First-principles data

Au2 Ga1 Y2 (No. 65) by rev-vdW-DF2 => average volume per atom 22.0 Å³ per atom
alpha-CF4 (C2/c), at 4 GPa by rVV10 => average volume per atom 10.3 Å³ per atom; vs expt.: CF4 (C2/c) at ambient pressure: volume = 13.28 Å³/atom (diffraction)
ordered Ca2Sb0.5As0.5 (No. 123) by AM05 => average volume per atom 29.4 Å³ per atom
ordered Ca2MgTe2.5S0.5 (No. 12) by HSE06 => average volume per atom 29.0 Å³ per atom